Calculated properties

CaMgCoH5 (space group P4/nmm) by evGW0 => calculated band-gap energy 0.79 eV
manganese diiodide (MnI2) (space group P6_3mc) by r²SCAN+U => maximum altermagnetic spin splitting 0.19 eV, energy gain of the most stable altermagnetic configuration over the lowest non-altermagnetic one 0.3 meV per magnetic atom
Pa3Sb4 (space group I-43d) by r2SCAN meta-GGA (remark: the magnetic order is undecided) => net spin moment 0.43 μB per atom
Cu2BeRe4O16 (space group I4_122) by r2SCAN meta-GGA => average volume per atom 39.7 Å3/atom
Bi2AuS3Cl (space group Cm) by HSE06 hybrid DFT => calculated E_g^dir 1.99 eV
Tl2Cu2SnTe4 (space group Ibam), without spin polarization by r²SCAN+rVV10 => enthalpy of formation -0.19 eV per atom
NaLiBa2F6 (space group Fm-3m) by DFT (PBE) => calculated E_g^dir 6.39 eV
Sc3Hf (space group P-6m2) by DFT (PBE) => enthalpy of formation 0.00 eV per atom
PtSn2O6 (space group Pnnm) by r2SCAN meta-GGA => enthalpy of formation -1.38 eV per atom
potassium metaphosphate (KPO3) (space group P2_12_12_1) by r2SCAN meta-GGA => average volume per atom 16.0 Å3/atom [lab value: KPO3 (Pnma): volume 17.11 Å³/atom (diffraction)]
thionyl fluoride (SOF2) (space group P2_1) by r²SCAN+rVV10 => calculated band-gap energy 5.45 eV
NaCrSiO4 (space group P1) by DFT (PBE) => density 3.54 g cm⁻³, formation energy with respect to competing phases 73 meV per atom, E_coh per atom 5.42 eV per atom
Ti2Ta2AlC3 MAX phase by r2SCAN meta-GGA => average volume per atom 12.5 Å3/atom
LiNi2FeO4 (space group P4_122) by r²SCAN+U => average volume per atom 9.1 Å3/atom
P4S5I2 (space group P1) by r²SCAN+rVV10 => average volume per atom 29.1 Å3/atom
CuNI (space group P-3m1) by r²SCAN+D3 => average volume per atom 25.7 Å3/atom